Calculated properties

With PBEsol, we obtain for orthorhombic CaAl$_{2}$Se$_{2}$Te$_{2}$ (space group Cccm) a volume of 27.8 Å³ per atom. Calculations on monoclinic V$_{3}$Si$_{4}$Ge$_{2}$ (space group C2) with PET-MAD-S 1.6 (machine-learned potential) yield a volume of 13.0 Å³ per atom. Calculations on rhombohedral Pd$_{3}$Ni$_{4}$ (space group R3m) with r2SCAN yield a volume of 12.7 Å³ per atom. With r2SCAN, we obtain for monoclinic K$_{4}$InBrCl$_{4}$ (space group Cm) a volume of 32.3 Å³ per atom. Calculations on Sr3CaZn2 (space group P4/mmm) with optB88-vdW yield a volume of 33.0 Å³ per atom. Calculations on cubic Au$_{3}$TaSe$_{4}$ (space group P$\bar{4}$3m) with r2SCAN yield a volume of 28.1 Å³ per atom. With PET-OMat-S (machine-learned potential), we obtain for monoclinic BaBiO3 (space group C2/m) a volume of 17.2 Å³ per atom. As measured, it has a volume of 16.42 Å³/atom (diffraction). Calculations on monoclinic K$_{2}$SrZn$_{2}$S$_{4}$ (space group C2/m) with r2SCAN yield a volume of 25.6 Å³ per atom. Calculations on ScPd6Ge2 (space group P-62m) with SCAN+rVV10 yield a volume of 15.1 Å³ per atom. Calculations on orthorhombic CoNi (space group Pnma) with PBEsol yield a volume of 10.4 Å³ per atom. With N12, we obtain for tetragonal LaAlO (space group P4/nmm) a volume of 21.5 Å³ per atom. Calculations on Y2LuAu5 (space group Amm2) with r2SCAN yield a volume of 21.8 Å³ per atom. With SCAN, we obtain for trigonal Ta$_{2}$Nb (space group P$\bar{3}$m1) a volume of 17.7 Å³ per atom. Calculations on cubic KCdF$_{3}$ (space group Pm$\bar{3}$m) with AM05 yield a volume of 17.3 Å³ per atom. Experimentally, KCdF3 (Pnma) has a volume of 16.13 Å³/atom (diffraction). Calculations on Ta3Nb2Te4 (space group Cm) with MACE-MPA-0 (machine-learned potential) yield a volume of 21.6 Å³ per atom. Calculations on tetragonal In$_{4}$AlPSb$_{4}$ (space group I$\bar{4}$m2) with r2SCAN yield a volume of 32.0 Å³ per atom. Calculations on orthorhombic MgAgLa$_{4}$HgSn (space group Pmmm) with OFR2 yield a volume of 28.9 Å³ per atom. Calculations on hexagonal AgSn (space group P6$_{3}$/mmc) with PBEsol yield a volume of 22.5 Å³ per atom. Calculations on monoclinic ZnCoTe$_{2}$O$_{6}$ (space group P2$_{1}$/c) with MACE-MPA-0 (machine-learned potential) yield a volume of 12.7 Å³ per atom. Calculations on CoCu2Al4 (space group C2/m) with EAM (force field) (remark: doubtful: it relaxed to a cell whose proportions differ from the given one's by over 8%) yield a volume of 14.6 Å³ per atom. Calculations on tetragonal TiSiO$_{4}$ (space group P$\bar{4}$2$_{1}$m) with MACE-MPA-0+D3(BJ) (machine-learned potential) yield a volume of 9.1 Å³ per atom. With rVV10, we obtain for monoclinic HfTiS$_{2}$Se$_{2}$ (space group C2/m) a volume of 22.7 Å³ per atom. With r2SCAN+D3(BJ), we obtain for triclinic Bi$_{2}$Sb$_{4}$Se$_{9}$ (space group P$\bar{1}$) a volume of 27.8 Å³ per atom. Calculations on hexagonal SrMgGa$_{4}$ (space group P$\bar{6}$m2) with r2SCAN yield a volume of 21.1 Å³ per atom.